Simulation summary

crystal	symmetry	system	experiment	theory	remark	result
C3H6MoN2O6	P21/m	at 4.5 gigapascals	-	LDA	-	calculated minimum vertical band gap 2.351 eV
ordered Mg0.6Hg0.4Se	I-4m2	+1.5% (001) biaxial strain, out-of-plane dimension fixed	-	DD-r2SCANH	-	calculated minimum vertical band gap 1.526 eV
Sr2FeCuO4	C2/m	at 4.5 gigapascals	-	HISS	-	cell volume per atom 14.1 Å3/atom
Mg4La4N4SO3	Cm	-	-	PBEsol0	-	calculated minimum vertical band gap 2.544 eV
PtSn4	Ccce	applied [010]–[001] shear of +0.75%	unstrained PtSn4 (orthorhombic PtSn4 type, Ccce): band gap = 0 eV (metallic, no gap)	LDA	-	calculated bandgap energy 0.00 eV
Ba2SrMnO6	Fm-3m	-	-	HSE06	-	maximum atom-resolved spin moment 2.960 Bohr magnetons
Au2Cu	Cmcm	-	-	rMS-RPBEl	doubtful: it includes the strain energy of another functional's geometry	E − E(I4/mmm ordering) 12.64 meV per atom
HfZr2SiC4	P3m1	at 2.5 gigapascals	-	PBEsol	-	average electron effective mass 0.50 m_0